DFT results

Within r²SCAN+rVV10, ordered MoSe1.5Te0.5 (Imm2) ((010) in-plane biaxial strain of -1.5%) is found to have a theoretical band gap of 0.92 eV. As measured, MoSe1.5Te0.5 (alloy, P63/mmc) has an optical gap of 1.42 eV (1 layer, photoluminescence peak). A 2D sheet of WSeTe was studied in DFT-HSE06, where its theoretical band gap equals 1.82 eV. rutile TiO2 (P42/mnm) ((110) in-plane biaxial strain of +1.5%) was studied in WC, where its theoretical band gap equals 1.85 eV. Measurements on unstrained TiO2 (rutile, P42/mnm) find a band gap of 3.05 eV (crystalline). ordered PbS0.25Se0.75 (Pmm2) was studied in rev-vdW-DF2, where its theoretical band gap equals 0.30 eV. AlTaO4 (P-421m) was studied in HSE06@PBE, where its theoretical band gap equals 5.54 eV. TiSn3S8 (R-3m) ((0001) in-plane biaxial strain of +2.25%) was studied in DFT-HSE06, where its theoretical band gap equals 1.33 eV. Within DFT-r2SCAN, AgZrS2 (R3m) (on the lattice of LiZrS2) is found to have a theoretical band gap of 0.00 eV. Within DFT-PBEsol, SnGeSi (C2/m) (+1% biaxial (001) strain at constant perpendicular cell length) is found to have a theoretical band gap of 0.00 eV. Within DFT-r2SCAN, CdZnGe4O10 (Amm2) is found to have a theoretical band gap of 2.04 eV. Within DFT-PBE, HfTiN (Pmn21) ((010) in-plane biaxial strain of -1.2%) is found to have a theoretical band gap of 0.00 eV. Within HSEsol, a 2D sheet of PbSe (+1.2% equibiaxial in-plane strain) is found to have a theoretical band gap of 1.83 eV. 3C-SiC (F-43m) was studied in GW (G0W0@PBE), where its theoretical band gap equals 2.23 eV. Measurements on it find a band gap of 2.3 eV (β, sphalerite, 298 K). BaO2 (Cmcm) was studied in DFT-PBEsol, where its theoretical band gap equals 2.47 eV. Within PBE0@PBE, NaMgSb (P4/nmm) ((001) in-plane biaxial strain of -2.4%) is found to have a theoretical band gap of 2.15 eV. Within PBE0@PBE, Al2Se3 (Cc) is found to have a theoretical band gap of 3.56 eV. Experiment gives it a band gap of 3.1 eV. Within r²SCAN+rVV10, HfScB2 (Pmc21) (in the unit cell of HfTiB2) is found to have a theoretical band gap of 0.00 eV. Within DFT-PBEsol, rhombohedral LaGaO3 (+1.5% biaxial (0001) strain at constant perpendicular cell length) is found to have a theoretical band gap of 3.34 eV. As measured, unstrained LaGaO3 (orthorhombic perovskite, Pnma) has a band gap of 4.4 eV. TaSi2C3 (P3m1) ((0001) in-plane biaxial strain of -2.4%) was studied in optB88-vdW, where its theoretical band gap equals 0.00 eV. SrZnOTe (Cmcm) (in the unit cell of SrNiOTe) was studied in DFT-PBEsol, where its theoretical band gap equals 0.00 eV. Within DFT-PBE, La2RuGaO6 (P4/mmm) is found to have a theoretical band gap of 0.00 eV. Within RPBE, InGaPSb (Pmm2) is found to have a theoretical band gap of 0.00 eV. ZrO2 (Pca21) (+1% biaxial strain in the (001) plane) was studied in DFT-PBE, where its theoretical band gap equals 3.75 eV. Experimentally, unstrained ZrO2 (P21/c) has a band gap of 5.5 eV. Within DFT-r2SCAN, AgLiH2O2 (Pm) is found to have a theoretical band gap of 0.17 eV. Within r²SCAN+rVV10, TiMoS3Se (P3m1) (-1.5% uniaxial strain along [11-20]) is found to have a theoretical band gap of 0.00 eV.